Computed values

With GGA-PBE, we obtain for tetragonal B1 In1 N2 in P-4m2 (+1.5% strain along the [110] axis, no transverse cell relaxation) a minimum optical phonon frequency ω_min at the Γ point (imaginary modes negative) of 238.1 cm^-1.
With EDIP (force field), we obtain for 3C-SiC (ε_biax = +0.5% in the (001) plane) a minimum optical phonon frequency ω_min at the Γ point (imaginary modes negative) of 1086 cm^-1.
Calculations on cubic Cd2 Mn1 O6 Si1 in Fm-3m with MACE-MPA-0 (machine-learned potential) (remark: not the ground state) yield a minimum optical phonon frequency ω_min at the Γ point (imaginary modes negative) of -280.0 cm^-1.
With GGA-PBE, we obtain for O3-NaScO2 in R-3m (uniaxial [0001] strain of +2.4%) a minimum optical phonon frequency ω_min at the Γ point (imaginary modes negative) of 145.9 cm^-1.
With PET-OMat-S (machine-learned potential), we obtain for cubic Cd1 Cu2 Pb1 in Fm-3m a minimum optical phonon frequency ω_min at the Γ point (imaginary modes negative) of 61.55 cm^-1.
With PET-OMAD-S (machine-learned potential), we obtain for a sheet of GaS (on the lattice of GaSe) a minimum optical phonon frequency ω_min at the Γ point (imaginary modes negative) of 68.53 cm^-1.
With MACE-MPA-0+D3(BJ) (machine-learned potential), we obtain for monoclinic Ge1 La2 O7 Si1 in Cm a minimum optical phonon frequency ω_min at the Γ point (imaginary modes negative) of 52.48 cm^-1.
With MACE-MPA-0+D3(BJ) (machine-learned potential), we obtain for tetragonal In1 O3 Sc1 in I4/mcm a minimum optical phonon frequency ω_min at the Γ point (imaginary modes negative) of -328.6 cm^-1.
Calculations on tetragonal Er1 Nb1 O4 in I-4m2 with MACE-MPA-0 (machine-learned potential) yield a minimum optical phonon frequency ω_min at the Γ point (imaginary modes negative) of -136.1 cm^-1.
With GGA-PBEsol, we obtain for Al5P3As2 in I-4m2 (-2.25% biaxial strain in the (110) plane, other dimensions held) a minimum optical phonon frequency ω_min at the Γ point (imaginary modes negative) of 74.33 cm^-1.
Calculations on cubic Ga1 Mo6 Sb1 in Pm-3 with PET-OMAD-S (machine-learned potential) yield a minimum optical phonon frequency ω_min at the Γ point (imaginary modes negative) of 131.9 cm^-1.
With SevenNet-l3i5 (machine-learned potential), we obtain for monoclinic Cd1 O4 Zn3 in C2/m a minimum optical phonon frequency ω_min at the Γ point (imaginary modes negative) of 86.11 cm^-1.
With GGA-PBE, we obtain for CsCl-type RuAl (+1.6% strain along the [001] axis, no transverse cell relaxation) a minimum optical phonon frequency ω_min at the Γ point (imaginary modes negative) of 297.3 cm^-1.
Calculations on InAuSb2 in P3m1 with PET-OMat-S (machine-learned potential) yield a minimum optical phonon frequency ω_min at the Γ point (imaginary modes negative) of 38.21 cm^-1.
Calculations on an atomically thin sheet of Ga1 Se1 (biaxially strained in plane by -1.2%) with GGA-PBE yield a minimum optical phonon frequency ω_min at the Γ point (imaginary modes negative) of 53.75 cm^-1.
With PET-OMAD-S (machine-learned potential), we obtain for Ge3Si3N8 in R3 a minimum optical phonon frequency ω_min at the Γ point (imaginary modes negative) of 167.3 cm^-1.
With GGA-PBEsol, we obtain for tetragonal S1 Si1 Zr1 in P4/nmm (ε_biax = +1.2% in the (001) plane) a minimum optical phonon frequency ω_min at the Γ point (imaginary modes negative) of 127.9 cm^-1.
With GGA-PBEsol, we obtain for rhombohedral Li1 Mo1 Na1 O6 Ti1 in R3 a minimum optical phonon frequency ω_min at the Γ point (imaginary modes negative) of 120.4 cm^-1.
With LDA, we obtain for tetragonal Co2 Si2 Zr1 in I4/mmm (uniaxial [110] strain of -0.75%) a minimum optical phonon frequency ω_min at the Γ point (imaginary modes negative) of 176.3 cm^-1.
With r²SCAN, we obtain for hexagonal Cl3 Rb1 V1 in P63/mmc (ε_biax = +2.25% in the (0001) plane) a minimum optical phonon frequency ω_min at the Γ point (imaginary modes negative) of 21.95 cm^-1.
Calculations on FeSi2 in P4/mmm (-1.5% uniaxial strain along [100]) with PET-OMat-S (machine-learned potential) yield a minimum optical phonon frequency ω_min at the Γ point (imaginary modes negative) of 211.0 cm^-1.
With rigid-ion Morse (force field), we obtain for rhombohedral Al2 O3 in R3m a minimum optical phonon frequency ω_min at the Γ point (imaginary modes negative) of 200.3 cm^-1.
With Stillinger-Weber (force field), we obtain for monoclinic Cd4 S1 Se1 Te2 in Pm a minimum optical phonon frequency ω_min at the Γ point (imaginary modes negative) of 57.94 cm^-1.
Calculations on trigonal Ge1 N2 Zn1 in P3m1 (keeping the ZnSiN2 lattice) with GGA-PBE yield a minimum optical phonon frequency ω_min at the Γ point (imaginary modes negative) of 105.8 cm^-1.
Calculations on Pb2ZrTiO6 in Cm with GGA-PBE yield a minimum optical phonon frequency ω_min at the Γ point (imaginary modes negative) of 29.87 cm^-1, an average high-frequency dielectric constant of 6.261 and a mean long-wavelength refractive index of 2.502. Experimentally, PbZr0.5Ti0.5O3 (alloy, P4mm) has a refractive index of 2.54 (film, ellipsometry at 633 nm). Experimentally, PbZr0.5Ti0.5O3 (perovskite, P4mm) has an electronic permittivity of 5.64 (film, spectroscopic ellipsometry).
Calculations on Heusler Ru2FeSi with SevenNet-l3i5 (machine-learned potential) yield a minimum optical phonon frequency ω_min at the Γ point (imaginary modes negative) of 150.3 cm^-1.
Calculations on Zn2Cd2O3S in P4/mmm with MACE-MPA-0 (machine-learned potential) yield a minimum optical phonon frequency ω_min at the Γ point (imaginary modes negative) of -154.6 cm^-1.
Calculations on HfO2 in P42/nmc with GGA-PBE (remark: doubtful) yield a minimum optical phonon frequency ω_min at the Γ point (imaginary modes negative) of 41.60 cm^-1 and a Δn (n_e − n_o) of -0.119.
Calculations on hexagonal N5 Ta4 V1 in P-6m2 with PET-OMat-S (machine-learned potential) yield a minimum optical phonon frequency ω_min at the Γ point (imaginary modes negative) of 74.42 cm^-1.
With GGA-PBEsol, we obtain for monoclinic In2Ge2O7 (+2% strain along the [010] axis, no transverse cell relaxation) a minimum optical phonon frequency ω_min at the Γ point (imaginary modes negative) of -40.67 cm^-1, an average high-frequency dielectric constant of 3.995 and a mean long-wavelength refractive index of 1.999.
With CHGNet 0.3.0 (machine-learned potential), we obtain for SrCaZrVO6 in Pmmm a minimum optical phonon frequency ω_min at the Γ point (imaginary modes negative) of -190.1 cm^-1.
With GGA-PBE, we obtain for rhombohedral Ge1 Si1 in R-3m (uniaxial [11-20] strain of -1%) a minimum optical phonon frequency ω_min at the Γ point (imaginary modes negative) of 76.15 cm^-1.